Simulation summary

With r2SCAN meta-GGA, we obtain for NiPtSe2 (P42/m) a magnetic moment per atom of 0.0 μ_B/atom.

With r²SCAN+rVV10, we obtain for Rb3Mn2As2Cl (I4mm) an E_form of -1.0 eV per atom.

Calculations on Si7B6O23 (Ima2) with HSE06 hybrid DFT yield a computed energy band gap of 7.8 eV.

In the lab, CsHgSbSe3 (Cmcm) shows a band gap of 1.6 eV (powder, diffuse reflectance). With HSE06 hybrid DFT, we obtain for CsHgSbSe3 (Cmc21) a computed energy band gap of 1.6 eV.

Calculations on NO2I (Pmmn) with HSE06 hybrid DFT yield a computed energy band gap of 2.3 eV.

Calculations on CdCr3O6 (R3) with r2SCAN meta-GGA yield a computed minimum direct band gap of 0.19 eV.

Calculations on Mn3TeCl4 (P3m1) with r²SCAN+U+rVV10 (remark: the magnetic order is undecided) yield a magnetic moment per atom of 0.6 μ_B/atom.

Calculations on PdSi2S5 (Amm2) with optB86b-vdW yield a computed energy band gap of 1.3 eV.